Calculated properties

Within DFT (PBEsol), the (001) surface plane of TiNbSb (P4/nmm) (slab thickness = 17.6 Å) is found to have a theoretical E_g of 0.00 eV. Within HSE06 hybrid DFT, the (001) surface plane of Sn2GeSi2 (C2/m) (11.5-Å-thick slab passivated with hydrogen) is found to have a theoretical E_g of 0.94 eV. Fe6Mn2Co (R-3) was studied in HSE06 hybrid DFT, where its theoretical E_g equals 0.00 eV. Nb2WCrC2 (P4mm) was studied in BLYP, where its theoretical E_g equals 0.00 eV. The (100) surface plane of MgZr3N4 (I4/mmm) (slab thickness = 9.0 Å) was studied in DFT (PBEsol), where its theoretical E_g equals 0.00 eV. A (110)-oriented slab of Mg2AuAg (approximately 9 Å thick, with Cu on the outermost Ag sites) was studied in HSE06 hybrid DFT, where its theoretical E_g equals 0.00 eV. Within DFT-LDA, the (100) surface plane of Ca2ZnN2 (I4/mmm) (slab thickness = 7.1 Å) is found to have a theoretical E_g of 0.00 eV. In experiments on bulk Ca2ZnN2 (crystalline Ca2ZnN2, I4/mmm), the band gap is 1.6 eV (powder). Within HISS, neodymium oxide bromide (NdOBr) (P4/nmm) is found to have a theoretical E_g of 0.00 eV.